Computed values

compound; symmetry; case; theory; remark; result; experiment
TiSe₂; Pa-3; -; TM; -; density of states within about 0.4 eV of the Fermi energy 0.868 states/eV per atom; -
Zr₂Pt₂Te₃Se₅; Pm; under uniaxial strain of +0.8% in the [010] direction; DFT-LDA; -; density of states within about 0.4 eV of the Fermi energy 0.228 states/eV per atom; -
Sc₂CrNi₉; P4/mmm; under uniaxial strain of +1.5% in the [001] direction; WC; -; "density of states within about 0.4 eV of the Fermi energy 0.860 states/eV per atom; spin polarisation in the vicinity of the Fermi level 31.28 %; maximum local spin moment 1.143 Bohr magnetons"; -
MnH₂; I4/mmm; -; HSE06 hybrid DFT; not the ground state; "density of states within about 0.4 eV of the Fermi energy 0.181 states/eV per atom; maximum local spin moment 3.163 Bohr magnetons"; -
Ni₂Au₄Cu₃Sn₃; P3m1; -; LAK; doubtful: the cells may differ in a second way, such as a distortion that only some of them made, so their differences needn't come from the stated change; density of states within about 0.4 eV of the Fermi energy 0.418 states/eV per atom; -
Cr₄AlN₃; P6₃/mmc; -; r2SCAN meta-GGA; -; "density of states within about 0.4 eV of the Fermi energy 0.428 states/eV per atom; spin polarisation in the vicinity of the Fermi level 11.52 %; maximum local spin moment 2.837 Bohr magnetons"; -
VCo₃; P6₃/mmc; -3% equibiaxial strain in (10-10), other strain components zero; r2SCAN+rVV10; -; "density of states within about 0.4 eV of the Fermi energy 0.732 states/eV per atom; total energy per atom referenced to zero strain 43.89 meV/atom; mean in-plane stress (negative in compression) -24.32 GPa"; -
Zr₂NiSi; Pmma; -; r2SCAN meta-GGA; -; density of states within about 0.4 eV of the Fermi energy 0.780 states/eV per atom; -
RhSn4; P3121; at 1.5 GPa; r2SCAN+D3(BJ)-ATM; -; density of states within about 0.4 eV of the Fermi energy 0.281 states/eV per atom; -
Pb₂IrO₄; P4/mmm; -; vdW-DF-cx; -; density of states within about 0.4 eV of the Fermi energy 0.769 states/eV per atom; -
Sn₅Se₆; C2/m; -; BLYP; -; density of states within about 0.4 eV of the Fermi energy 0.423 states/eV per atom; -
AgSnBi; Fddd; -; GGA-PBEsol; -; density of states within about 0.4 eV of the Fermi energy 0.414 states/eV per atom; -
Ga6AsBi5; C222; on the lattice of Ga6AsSb5; r2SCAN meta-GGA; -; density of states within about 0.4 eV of the Fermi energy 0.044 states/eV per atom; -
Ti₂FeCu₉; P4/mmm; -; GGA-PBEsol; -; "density of states within about 0.4 eV of the Fermi energy 1.311 states/eV per atom; spin polarisation in the vicinity of the Fermi level -21.39 %; maximum local spin moment 2.674 Bohr magnetons"; -
CrCoPt₆; P4mm; biaxially strained by -2% in the (001) plane; r2SCAN meta-GGA; -; "density of states within about 0.4 eV of the Fermi energy 0.978 states/eV per atom; maximum local spin moment 3.215 Bohr magnetons; mean in-plane stress (negative in compression) -7.516 GPa"; -
PtMn; P4/mmm; -; r2SCAN meta-GGA; doubtful: the run may have ended in a false, metastable or unconverged electronic or spin state; "density of states within about 0.4 eV of the Fermi energy 0.361 states/eV per atom; maximum local spin moment 3.892 Bohr magnetons"; ordered moment = 4.3 μB (powder, for Mn, 295 K, neutron diffraction)